First-principles data

Ga2AlN2P (Cm) was studied in HSE06, where its calculated lowest direct bandgap equals 1.040 eV and its directional harmonic mean hole mass ⟨1/m_h*⟩⁻¹ equals 0.400 m0. InGa2AlP4 (No. 82) was studied in r2SCAN+D3(BJ), where its calculated lowest direct bandgap equals 2.012 eV. Within B3PW91, MgHg2S3 (Cc) (+3.6% uniaxial strain along [010], other dimensions held) is found to have a calculated lowest direct bandgap of 1.768 eV. Cs2Cd2SnTe4 (No. 12) (-1% [100] uniaxial strain) was studied in HISS, where its calculated lowest direct bandgap equals 2.103 eV. InGaS2Se (Cm) was studied in HSE06, where its calculated lowest direct bandgap equals 1.457 eV. AlIn3NP3 (No. 8) (strained +1.2% in shear between [100] and [010]) was studied in PBE0, where its calculated lowest direct bandgap equals 1.105 eV, its total energy per atom referenced to zero strain equals 0.320 meV atom⁻¹ and its shear stress component equals 0.404 GPa. Within HSE06, K5AuO2Te (No. 123) is found to have a calculated lowest direct bandgap of 2.629 eV. Within HSE06, BeAu2SiTe4 (No. 82) is found to have a calculated lowest direct bandgap of 1.001 eV. BaGeF4 (Amm2) was studied in PBEsol, where its calculated lowest direct bandgap equals 4.724 eV. Within r2SCANh, hexagonal diamond elemental silicon (No. 194) (strained +4.5% in shear between [1-100] and [0001]) is found to have a calculated lowest direct bandgap of 1.750 eV, a total energy per atom referenced to zero strain of 6.984 meV atom⁻¹ and a shear stress component of 2.474 GPa. Experimentally, unstrained Si (diamond, Fd-3m) has a smallest direct gap of 3.4 eV (approximate). Within HISS, BiGaO3 (No. 8) (P = 12 GPa) (remark: doubtful: the cell may not be fully relaxed) is found to have a calculated lowest direct bandgap of 4.288 eV. SrSiN2 (No. 64) was studied in r2SCAN0, where its calculated lowest direct bandgap equals 4.946 eV. In experiments on SrSiN2 (P21/c), the band gap is 4.2 eV (powder, diffuse reflectance). LiBa2AgP2 (No. 187) was studied in PBE0-1/3, where its calculated lowest direct bandgap equals 2.472 eV. Mg5Se2Te3 (R3m) was studied in HISS, where its calculated lowest direct bandgap equals 3.028 eV and its directional harmonic mean hole mass ⟨1/m_h*⟩⁻¹ equals 0.556 m0. Within evGW@r2SCAN, MgTe (magnesium telluride) (No. 136) (P = 2 GPa) is found to have a calculated lowest direct bandgap of 4.388 eV. Experiment gives MgTe (F-43m) at ambient pressure a band gap of 3.5 eV (quoted in the Experimental column of Table 1). Ga3Al4Sb7 (No. 119) was studied in r2SCAN, where its calculated lowest direct bandgap equals 1.043 eV. Within HSE06+D3(BJ), YHI2 (P63/mmc) is found to have a calculated lowest direct bandgap of 3.861 eV and a directional harmonic mean hole mass ⟨1/m_h*⟩⁻¹ of 1.307 m0. Within LDA, AcScTeO6 (P312) is found to have a calculated lowest direct bandgap of 2.991 eV. Si3GeSn2 (No. 119) was studied in PBEsol, where its calculated lowest direct bandgap equals 0.192 eV. Within r2SCAN, Ba2AlGeP (No. 11) (remark: doubtful: the gap is so narrow that the bands may be crossed or inverted) is found to have a calculated lowest direct bandgap of 0.176 eV. Within evGW@r2SCAN, AgZnSO4F (No. 15) is found to have a calculated lowest direct bandgap of 6.374 eV. Within HSE06, Pb2HgS3 (No. 12) is found to have a calculated lowest direct bandgap of 1.752 eV. Within MS-PBEl, NaSrInF6 (No. 149) is found to have a calculated lowest direct bandgap of 6.072 eV. Ba2Ca2SiGeTe8 (No. 6) was studied in r2SCAN+rVV10, where its calculated lowest direct bandgap equals 0.994 eV. Within r2SCANh, Ga3AlPAs3 (P3m1) is found to have a calculated lowest direct bandgap of 1.787 eV. Within HSEsol, K4Sr4AsPBi2 (I4mm) is found to have a calculated lowest direct bandgap of 1.321 eV. Within HSE06, CsRbCdZn2O4 (Cm) is found to have a calculated lowest direct bandgap of 2.727 eV. Within PBE0, Cu2ZnSiSSe3 (No. 8) is found to have a calculated lowest direct bandgap of 2.459 eV, a G_H of 31.85 GPa, a Young's modulus E in the Hill approximation of 83.01 GPa, a ν_H of 0.303, a polycrystalline longitudinal elastic wave velocity v_l of 4.781 km/s and a polycrystalline shear wave velocity of 2.541 km/s. Within HSE06, CdInPTe (No. 160) is found to have a calculated lowest direct bandgap of 0.557 eV and a directional harmonic mean hole mass ⟨1/m_h*⟩⁻¹ of 0.169 m0. CdInPS (No. 160) (ε = +2.4% along [0001], all other strain components zero) was studied in r2SCAN, where its calculated lowest direct bandgap equals 0.980 eV. ZrIrZnIn (No. 216) was studied in HSE06 (remark: doubtful), where its calculated lowest direct bandgap equals 1.375 eV. Within HSE06, AgGaGeSe4 (No. 82) is found to have a calculated lowest direct bandgap of 2.238 eV. As measured, Ag0.5Ga0.5Ge0.5Se2 (alloy, I-42d) has a band gap of 1.85 eV (optical absorption).